{"compound": "ZnB2O4", "space_group": "No. 15", "method": "vdW-DF2", "heat of formation [eV atom⁻¹]": -2.29}
{"compound": "Sr2BaCd", "space_group": "No. 99", "method": "HSE", "computed energy gap [eV]": 0.00}
{"compound": "YCuSeTe", "space_group": "No. 166", "system": "in the LaCuSeTe lattice", "method": "GAM", "computed direct gap Eg,dir [eV]": 0.817}
{"compound": "Ca6SnSe2S6", "space_group": "No. 225", "method": "GGA-PBEsol", "bulk elastic modulus [GPa]": 50}
{"compound": "BaPbCdO2Cl2", "space_group": "No. 8", "method": "SevenNet-l3i5 (machine-learned potential)", "remark": "without LO-TO splitting", "highest phonon wavenumber at q = 0 (without LO–TO splitting) [cm^-1]": 500}
{"compound": "rock-salt ScN", "space_group": "Fm-3m", "method": "r²SCAN", "volume [Å³ per atom]": 11.4, "expt.": "volume 11.39 Å³/atom (diffraction)"}
{"compound": "SnCuGe", "space_group": "No. 216", "method": "revTPSS", "computed energy gap [eV]": 0.00}
{"compound": "LiO", "space_group": "No. 136", "system": "uniaxial [100] strain of -1.6%", "method": "HSE06+BSE", "lowest direct exciton binding energy [eV]": 3.833, "lowest bright exciton energy [eV]": 4.946}